Simulation summary

ordered IrTe1.5Se1.5 (R-3), (4-3-11) slab
functional: r²SCAN+rVV10
surface energy σ: 0.22 J/m²

IrLa (Cmcm), (010) slab
functional: r²SCAN+rVV10
surface energy σ: 0.98 J/m²

Be3GeTe5 (P1), (011) slab
functional: r²SCAN+rVV10
remark: may be polar
surface energy σ: 0.60 J/m²

Pb2InCu (Ccce)
functional: DFT-r2SCAN
magnetic moment: 0.00 μ_B/atom

MoPdCu2Te4 (P-42m)
functional: DFT-r2SCAN
magnetic moment: 0.00 μ_B/atom

Tl2Nb5Te2 (P4/mmm)
functional: DFT-PBEsol
volume per atom: 22.1 A^3/atom

Sc4Hf3O12 (R3)
functional: DFT-HSE06
calculated direct gap E_g^dir: 6.08 eV
calculated electronic band gap E_g with SOC included: 6.00 eV

Sn4TeSe7 (R3m)
functional: DFT-HSE06
calculated E_g: 0.54 eV

LaAlBr6 (P-1)
functional: r²SCAN+U, at the ground state's structure
estimated energy of the trivalent cerium 5d state below the bottom of the conduction band: 0.82 eV

CsAg4Cd5 (P4/nmm)
functional: r²SCAN+rVV10
volume per atom: 25.2 A^3/atom

Cs9AsTe3 (Pm-3m)
functional: DFT-HSE06
calculated direct gap E_g^dir: 1.25 eV
calculated electronic band gap E_g with SOC included: 1.21 eV

cadmium hafnate (R-3)
functional: DFT-r2SCAN
E_b (hydrogenic donor): 33.4 meV
orbit radius of a donor electron in the hydrogenic model: 14.0 angstrom
static relative permittivity ε_r screening a point charge: 15.2

lead sulfide (Cmcm)
functional: optB86b-vdW
ρ_calc: 7.67 g/cc
decomposition energy ΔE_d (compound minus competing phases): 35 meV/atom
observed: PbS (cubic, Fm-3m): density = 7.6 g/cm³ (298 K)

Al2Zn2Ru5NaAs (P4/nmm)
functional: DFT-r2SCAN
remark: the magnetic order is undecided
magnetic moment: 0.00 μ_B/atom

germanium monosulfide (P42/n)
functional: r²SCAN+rVV10
volume per atom: 21.9 A^3/atom
observed: GeS (Pnma): volume = 20.54 Å³/atom (diffraction)

Zn12Sr (Fm-3c)
functional: DFT-r2SCAN
bulk elastic modulus: 81 GPa

Y3SiTe2 (I4/mmm)
functional: r²SCAN+rVV10
ρ_calc: 5.47 g/cc
cohesive energy of the solid: 5.21 eV/atom
density of states at the Fermi level: 0.367 per eV per atom

ordered Sb2Te1.5Se1.5 (Cm)
functional: r²SCAN+rVV10
minimum site-exchange energy of two unlike atoms: 0.96 eV

H4S6As4 (P-1)
functional: r²SCAN+rVV10
volume per atom: 21.0 A^3/atom

Gd3SiON3H2 (Cmc21), (110) slab
functional: DFT-r2SCAN
surface energy σ: 0.89 J/m²

CsRbWMo2Tc3Sb3Se3 (P21/m)
functional: r²SCAN+rVV10
volume per atom: 26.2 A^3/atom

HfBaSi3O9 (P-6c2)
functional: DFT-r2SCAN
magnetic moment: 0.00 μ_B/atom

Y8AlSi2O20As (P1)
functional: DFT-r2SCAN
volume per atom: 13.7 A^3/atom

Cd2Si2AsP3 (C2)
functional: DD-RSH-CAM with spin-orbit coupling
calculated DD-RSH-CAM E_g(min. direct) − E_g(fundamental): 0.00 eV